DFT results

TiNb3S6 in Cmc21 by DFT-PBEsol -> calculated band gap 0.00 eV
Mg2O(CN2) in C2/m, #12 by r2SCAN+rVV10 -> calculated band gap 4.20 eV
CrGeV2O6 in R3, #146 by DFT-HSE06 -> calculated band gap 1.61 eV
C49 HfSi2, ISPIN = 1 by DFT-r2SCAN -> calculated band gap 0.00 eV [observed: HfSi2 (Cmcm): band gap 0 eV (metallic, no gap)]
InAlSnO5 (indium aluminum tin oxide) in P63mc, #186 by r2SCAN+rVV10 -> calculated band gap 2.11 eV
Y2RuO5 (yttrium ruthenium oxide) in P21/c, #14 by DFT-r2SCAN -> calculated band gap 0.00 eV
SiAs2Se5 in C2 by r2SCAN+rVV10 -> calculated band gap 1.93 eV
Ti2NiB3 in P-3m1 by DFT-r2SCAN -> calculated band gap 0.00 eV
Pb2RhOsO6 (lead rhodium osmium oxide) in C2/m, #12 by DFT-HSE06 -> calculated band gap 0.70 eV
B4CN4 in R-3c, #167 by r2SCAN+rVV10 -> calculated band gap 3.45 eV
Y2ThFe4Rh2Ge2Si4 in I4/mmm, #139 by DFT-r2SCAN -> calculated band gap 0.00 eV
SrAl2SiO3N2 in P212121, #19 by DFT-r2SCAN -> calculated band gap 4.46 eV
CoMoF6 (cobalt molybdenum fluoride) in R-3, #148 by r2SCAN+U+rVV10 -> calculated band gap 1.57 eV
Mn2GeSe5 in P-3m1, #164 by r2SCAN+rVV10 -> calculated band gap 0.00 eV
B1 CdTe by HSE06 with spin-orbit coupling -> calculated band gap 0.00 eV [observed: CdTe (F-43m): band gap 1.44 eV (298 K)]
TiMnAs (titanium manganese arsenide) in Pnma, #62 by DFT-r2SCAN -> calculated band gap 0.00 eV
CoGe2S4 in C2, #5 by DFT-HSE06 -> calculated band gap 1.71 eV
Li4MnTe3 (lithium manganese telluride) in P-3m1, #164 by DFT-HSE06 -> calculated band gap 2.51 eV
Mn4SiB2 in Cmmm, #65 by DFT-r2SCAN -> calculated band gap 0.00 eV
Ga2GeO5 in Pmmn, #59 by r2SCAN+U -> calculated band gap 3.12 eV
YCu3O3 in P4/nmm by DFT-r2SCAN -> calculated band gap 0.00 eV
YSi2N3 in P21/c by DFT-r2SCAN -> calculated band gap 2.43 eV
HoCdMnScO6 in Pc by r2SCAN+U (remark: 4f levels left out) -> calculated band gap 2.62 eV
Sr4CuO5 (strontium copper oxide) in Pmmn, #59 by DFT-r2SCAN -> calculated band gap 1.16 eV
AgRuS3 (silver ruthenium sulfide) in R-3c, #167 by r2SCAN+rVV10 -> calculated band gap 0.26 eV
V2CrTcNiAlB4 in Pmm2, #25 by DFT-HSE06 -> calculated band gap 0.00 eV
MgNb3O6 (magnesium niobium oxide) in P6322, #182 by DFT-r2SCAN -> calculated band gap 0.00 eV
Cu2AgIn3 intermetallic in Cm, #8 by DFT-r2SCAN -> calculated band gap 0.00 eV
BiPO4 in C2/c, #15 by DFT-r2SCAN -> calculated band gap 3.05 eV [observed: BiPO4 (P21/c): band gap 3.92 eV (powder, diffuse reflectance)]
hexagonal NiSe by DFT-HSE06 -> calculated band gap 1.12 eV
K2O (potassium oxide) in P4/nmm, #129 by DFT-HSE06 -> calculated band gap 3.27 eV
Sb2Te2S in R-3m, #166 by DFT-HSE06 -> calculated band gap 0.45 eV